1. GeCl₂, two-dimensional structure: PBE CBM depth below vacuum 4.50 eV
2. rhombohedral Ta₃Zr₂C₅ (R-3m), -1.2% biaxial strain in the (0001) plane: PBEsol density of electronic states g(E) within roughly 0.2 eV on either side of the Fermi level 0.272 states/eV per atom, strain energy Es 6.485 meV per atom, average in-plane stress (tensile positive) -7.466 GPa
3. Hf2Zr3S10, sheet, -1.2% biaxial strain in its plane: HSE06@PBE VBM depth below vacuum 6.90 eV
4. trigonal ZnCdMgO₃ (P3m1): PBEsol unit-cell edge length a 3.099 Å, cell parameter along the c axis 7.704 Å, theoretical density 6.481 g cm⁻³, average distance from each atom to its closest neighbor 2.166 Å
5. trigonal Li₂Na₂TeSe₃ (P3m1): PBE (remark: doubtful: the gap is so narrow that the bands may be crossed or inverted) calculated Eg (direct) 0.080 eV
6. orthorhombic Ta₂O₅ (Pmm2), +3.6% biaxial strain in the (001) plane, other dimensions held: PBEsol average distance from each atom to its closest neighbor 1.971 Å, shortest center-to-vertex distance in the O coordination polyhedron 1.928 Å, longest O–X distance (X = first-shell neighbor) 2.137 Å
7. orthorhombic TiZrSi₂ (Pmn2₁), +1.5% uniaxial strain along [100]: LDA calculated bandgap 0.00 eV
8. Pb2SSe, sheet, +2% uniaxial strain in its plane, at right angles to a shortest lattice vector: PBE (remark: without LO-TO splitting) ω_max(Γ) 237 cm⁻¹
9. triclinic V₈Zn₃CoO₁₆ (P1): r2SCAN largest on-site spin moment 2.560 μB
10. rhombohedral CuAg₃Br₄ (R-3m): PBE+D3(BJ) (remark: doubtful: the gap is so narrow that the bands may be crossed or inverted) calculated Eg (direct) 0.056 eV
11. monoclinic Nb₃Ta₂ZrN₆ (C2/m): PBE (remark: doubtful: the cell's symmetry or starting geometry may have kept it from a lower structure) unit-cell edge length a 13.71 Å, unit-cell parameter b 3.125 Å, cell parameter along the c axis 6.326 Å, theoretical density 10.24 g cm⁻³, average distance from each atom to its closest neighbor 2.189 Å, cell angle beta (conventional cell) 102.5 °
12. Ni3Si (Pm-3m): PBEsol K0 241 GPa
13. orthorhombic Bi₂Sr₄PN (Amm2): PBE atomic volume 31.3 A^3/atom
14. H4FeO2Cl2 (C2/m), +1% biaxial strain in the (010) plane: PBEsol atomic volume 12.0 A^3/atom; vs observed: unstrained H4FeO2Cl2 (C2/m): volume 12.57 Å³/atom (diffraction)
15. YTiFe4 (F-43m), on the lattice of YHfFe4: LDA (remark: doubtful) magnetization M 0.95 Bohr magnetons per atom
16. trigonal Ti₂ZrPb₃Se₉ (P-3m1): PBE enthalpy of formation -0.67 eV/atom
17. GeBi₂Te₄, two-dimensional structure: PBE calculated Eg (direct) 0.687 eV
18. monoclinic GaIn₃P₂As₂ (Cm), -0.5% uniaxial strain along [010]: HSE06@PBE calculated Eg (direct) 0.839 eV
19. monoclinic TiZr₂Hf₃N₆ (C2/m), +1.2% uniaxial strain along [001]: r2SCAN calculated bandgap 0.00 eV
20. Ni, -0.75% uniaxial strain along [110]: PET-OMat-S (machine-learned potential) atomic volume 10.7 A^3/atom; vs observed: unstrained Ni (Fm-3m): volume 10.94 Å³/atom (diffraction)
21. NiCo2S4 (Fd-3m), -2.4% biaxial strain in the (110) plane: PBEsol (remark: doubtful) strain energy Es 13.45 meV per atom
22. orthorhombic Cr₂S₂O₉ (Fdd2): r2SCAN largest on-site spin moment 1.150 μB
23. monoclinic Al₂GaBP₄ (Pm), -1% biaxial strain in the (001) plane: GFN1-xTB (tight binding) strain energy Es 1.529 meV per atom, average in-plane stress (tensile positive) -1.294 GPa
24. tetragonal InCuRbN₂ (P-4m2): PET-OMat-S (machine-learned potential) min. optical phonon freq. at Γ (imag. as negative) 39.39 cm⁻¹